DFT results

compound  symmetry  case  theory  remark  volume per atom [Å³/atom]  measured
monoclinic Sc2Ge2O7 (scandium pyrogermanate)  C2/c, monoclinic  -  MACE-MPA-0 (machine-learned potential)  -  13  -
trigonal InAlPBi  P3m1, trigonal  -  SevenNet-l3i5 (machine-learned potential)  -  30  -
BeTe  F-43m  +2.4% uniaxial strain along [110]  PET-MAD-S 1.6 (machine-learned potential)  -  23  -
tetragonal ordered HgS0.25Se0.25Te0.5  I-4, tetragonal  -  N12  -  31  -
hexagonal Eu4PdCuZn2  P-6m2, hexagonal  -  HSE06+D3(BJ)  -  29  -
trigonal BaRhO6I  P312, trigonal  -  r2SCAN  doubtful: two programs disagree under PBEsol  15  -
rhombohedral LiFeSe2  R-3m, rhombohedral  -  SevenNet-0 (machine-learned potential)  -  18  -
CH6BF4N3  R3m  at 6 GPa  rVV10  -  7  CH6BF4N3 (R3m) at ambient pressure: volume = 9.73 Å³/atom (diffraction)